Simulation summary

Calculations on Hf3RuIn2 in P4/mmm with PET-OMAD-S (machine-learned potential) yield an elastic stiffness c44 of 51.95 GPa, a Poisson's ratio (Voigt–Reuss–Hill average) of 0.333, a vL (polycrystal) of 3.717 km/s, a polycrystalline shear wave velocity of 1.860 km/s and a θD from the mean sound velocity of 230.0 K.
With HSE06, we obtain for Nb3Cu2 in I4/mmm a cell volume per atom of 16 Å^3/atom.
Calculations on Se5S3 in P1 with rVV10 yield a lowest zone-centre optic mode frequency (negative when imaginary) of 29.71 cm^-1.
With PBEsol, we obtain for W5Ru3 in Cmmm a formation energy from the elements of 0.1 eV per atom.
Calculations on BaMoAsO6 in P312 with vdW-DF2 (remark: doubtful) yield a formation energy from the elements of -2.2 eV per atom.
Calculations on GeTiO4 in Cc (-2% biaxial strain in the (100) plane) with evGW0@PBEsol (remark: doubtful: the step to a band edge, which was taken from another method's bands, may not hold here) yield a calculated minimum vertical band gap of 7.284 eV.
With r2SCAN, we obtain for Pd2AuIn2 in P3m1 an intrinsic resistivity at 300 K of 11 uOhm cm.
Calculations on V3Fe5 in R32 with PBEsol (remark: doubtful) yield a density of states within about 0.2 eV of the Fermi energy of 1.026 states/eV per atom, a spin polarization around the Fermi energy of -12.57 %, a VRH shear modulus G of 111.1 GPa, an aggregate Young's modulus Y (VRH) of 284.6 GPa, an elastic stiffness c11 of 357.0 GPa and an elastic stiffness c12 of 139.2 GPa.
With PET-OMat-S (machine-learned potential), we obtain for ScPtPd2 in P4/mmm (at 10 GPa) a cell volume per atom of 15 Å^3/atom.
With LDA (VWN), we obtain for Fe2Pd3Zn in P4/mmm a density of states within about 0.4 eV of the Fermi energy of 0.686 states/eV per atom, a spin polarization around the Fermi energy of -56.20 % and a max. atomic spin moment ms of 2.975 Bohr magnetons.
With PET-OMat-S (machine-learned potential), we obtain for VRh in P2/m (+2% biaxial strain in the (001) plane) a cell volume per atom of 14 Å^3/atom. Experiment gives unstrained VRh (P4/mmm) a volume of 13.58 Å³/atom (diffraction).
With MACE-MPA-0 (machine-learned potential), we obtain for Zn2Ga2O5 in R3m (-3% biaxial strain in the (10-10) plane) a lowest zone-centre optic mode frequency (negative when imaginary) of 55.37 cm^-1.
Calculations on Y2Ir2In in Immm with PET-OMat-S (machine-learned potential) yield a cell volume per atom of 22 Å^3/atom.
With r2SCAN, we obtain for CoAuCu in P3m1 (+2% biaxial strain in the (11-20) plane) (remark: without LO-TO splitting) a maximum zone-center phonon frequency (no LO-TO splitting) of 222 cm^-1.
With SevenNet-0 (machine-learned potential), we obtain for CsAlC2S3O3 in P1 a VRH shear modulus G of 14.31 GPa, an aggregate Young's modulus Y (VRH) of 35.77 GPa, a maximum phonon frequency at Γ (simulation cell) of 1353 cm^-1, a Poisson's ratio (Voigt–Reuss–Hill average) of 0.249, a vL (polycrystal) of 3.959 km/s and a polycrystalline shear wave velocity of 2.288 km/s.
With r2SCAN, we obtain for Ge2SiC in P-4m2 (+2.25% uniaxial strain along [110]) a density of states within about 0.2 eV of the Fermi energy of 0.038 states/eV per atom, an energy relative to the unstrained structure of 4.118 meV per atom and an applied uniaxial stress (σ > 0 for tension) of 3.688 GPa.
With PET-OMat-S (machine-learned potential), we obtain for Ti2TaRh in P4/mmm a cell volume per atom of 16 Å^3/atom.
Calculations on Mg2Al2Te4Se in P-3m1 (+1% uniaxial strain along [1-100]) with vdW-DF2 yield an energy relative to the unstrained structure of 0.451 meV per atom and an applied uniaxial stress (σ > 0 for tension) of 0.486 GPa.
With HISS, we obtain for ZrFe5 in F-43m (at 5 GPa) (remark: without LO-TO splitting) a maximum zone-center phonon frequency (no LO-TO splitting) of 401 cm^-1.
Calculations on SrGa4Se7 in C2/c with HSE06 yield a me* of 0.22 m₀.
Calculations on SrMgO2 in P3121 (on the lattice of BaMgO2) with HSE06 yield a calculated Eg of 4.3 eV.
With PBEsol, we obtain for MgAl2O4 spinel in Fd-3m (-2.4% biaxial strain in the (111) plane) a lowest zone-centre optic mode frequency (negative when imaginary) of 242.6 cm^-1, an average lattice thermal conductivity at room temperature of 40.60 W m-1 K-1, a phonon thermal conductivity perpendicular to the c-axis at room temperature of 40.12 W m-1 K-1, a lattice thermal conductivity parallel to c (300 K) of 41.56 W m-1 K-1 and an average κL at room temperature (isotopically pure) of 41.12 W m-1 K-1. Experiment gives unstrained MgAl2O4 (spinel, Fd-3m) a thermal conductivity of 0.15 W/(cm K) (single crystal, 298 K) and a thermal conductivity of 14.6 W/(m K) (298 K).
Calculations on Co2PtPdSi2 in P4mm (+1.5% uniaxial strain along [110]) with PET-OMat-S (machine-learned potential) (remark: without LO-TO splitting) yield a maximum zone-center phonon frequency (no LO-TO splitting) of 420 cm^-1.
With PBEsol, we obtain for P2Te2O7 in C2/m a cell volume per atom of 15 Å^3/atom.
With mBJ, we obtain for GaScIn2N4 in Cm a calculated minimum vertical band gap of 2.578 eV.
Calculations on Nb2WCN2 in Amm2 with PBEsol yield a formation energy from the elements of -0.8 eV per atom.
Calculations on CsBa2TaO5 in Immm with r2SCAN (remark: doubtful: two programs disagree under PBEsol) yield an ε(0) of 61.
Calculations on K3MgCdBiO6 in C2 with PBEsol yield a lowest zone-centre optic mode frequency (negative when imaginary) of 92.88 cm^-1.
Calculations on Sr2Au2AsPO8 in Amm2 with r²SCAN+D3(BJ) yield a me* of 0.45 m₀.
Calculations on Hf2TiSb in P4/mmm with PBEsol+SOC yield a magnetic moment per atom of 0.1 μ_B/atom.
Calculations on Sc2P in P4/nmm with HSE06 (remark: without LO-TO splitting) yield a maximum zone-center phonon frequency (no LO-TO splitting) of 327 cm^-1.
Calculations on Nb2ZnCl6 in C2/m with HSE06+D3(BJ) (remark: without LO-TO splitting) yield a maximum zone-center phonon frequency (no LO-TO splitting) of 364 cm^-1.